BiTiF6 [R-3], +0.75% uniaxial strain along [0001] by r2SCAN → atomic volume 15.4 Å³/atom
Ag8InSn2 [C2/m] by LDA → atomic volume 17.8 Å³/atom
Cu5Ta3 [P4/mmm] by r2SCAN → atomic volume 14.0 Å³/atom
Mo2NbSnS8 [Amm2], -2.4% uniaxial strain along [001] by rVV10 → atomic volume 20.2 Å³/atom
HfMo4N4 [I4/m] by r2SCAN → atomic volume 11.1 Å³/atom
AsU [Fm-3m] by PBEsol → atomic volume 23.0 Å³/atom; vs experiment: volume 23.96 Å³/atom (diffraction)
MnCl3 [R-3] by r²SCAN+rVV10 → atomic volume 22.6 Å³/atom
B1 NY by LDA → atomic volume 13.9 Å³/atom; vs experiment: volume 14.65 Å³/atom (diffraction)
Mg3SeSnTe3 [R3m] by r2SCAN → atomic volume 26.6 Å³/atom
Ge2Hg2STe3 [P4/mmm] by SevenNet-0 (machine-learned potential) → atomic volume 27.2 Å³/atom
GeBi2S2Te2 [Pmm2], at 0.5 GPa by PET-OMat-S (machine-learned potential) → atomic volume 31.4 Å³/atom
C2SiTi [P63mc] by PBEsol → atomic volume 11.6 Å³/atom
Ni2Pd7SbSn2 [P-3m1], at 4 GPa by r2SCAN → atomic volume 15.2 Å³/atom
CInLi [P63/mmc] by PBEsol → atomic volume 14.7 Å³/atom
PdRu6Sn4 [P3m1], at 9 GPa by r2SCAN (remark: doubtful) → atomic volume 16.2 Å³/atom
Pd2Ta5 [I4/mmm] by PET-OMat-S (machine-learned potential) → atomic volume 17.4 Å³/atom
FePSe [P21/c], -1.5% uniaxial strain along [001] by r2SCAN → atomic volume 14.3 Å³/atom
Mg3TiZr2 [P4/mmm] by HSE06 → atomic volume 20.7 Å³/atom
infinite-layer CuO2Sr [P4/mmm], at 2 GPa by SevenNet-l3i5 (machine-learned potential) → atomic volume 13.3 Å³/atom
NiTiV3Zr [R3m] by HSE06 → atomic volume 14.8 Å³/atom
C7H11NO5 [P-1], -2% uniaxial strain along [010] by r²SCAN+D3(BJ) → atomic volume 8.5 Å³/atom; vs experiment: unstrained C7H11NO5 (P-1): volume 9.05 Å³/atom (295 K, diffraction)
Pt3Ni3Ge4 [Cm], at 2.5 GPa by MACE-MPA-0 (machine-learned potential) → atomic volume 14.7 Å³/atom
K2NiF4-type Ca2GeO4 [I4/mmm] by r2SCAN → atomic volume 11.7 Å³/atom; vs experiment: Ca2GeO4 (Pnma): volume 14.46 Å³/atom (295 K, diffraction)
Zr2CoNiSi2 [C2/m] by HSE06 → atomic volume 14.6 Å³/atom